scheelite-type NH4ReO4 (I41/a): theory against experiment

### Density
| source | value | notes |
|---|---|---|
| r2SCAN+rVV10 | 4.12 g/cm³ | calculated |
| experiment | 3.97 g/cm³ | - |

### Volume
| source | value | notes |
|---|---|---|
| r2SCAN+rVV10 | 10.81 Å³/atom | calculated |
| experiment | 11.21 Å³/atom | 140 K, diffraction |
| experiment | 11.19 Å³/atom | 100 K, diffraction |
| experiment | 11.21 Å³/atom | 120 K, diffraction |

### Formation energy
| source | value | notes |
|---|---|---|
| r2SCAN+rVV10 | -1.185 eV/atom | calculated |
| experiment | -945.6 kJ/mol, or -0.98 eV/atom | formation enthalpy, 298 K |
| experiment | -975.5 kJ/mol, or -1.011 eV per atom | formation enthalpy |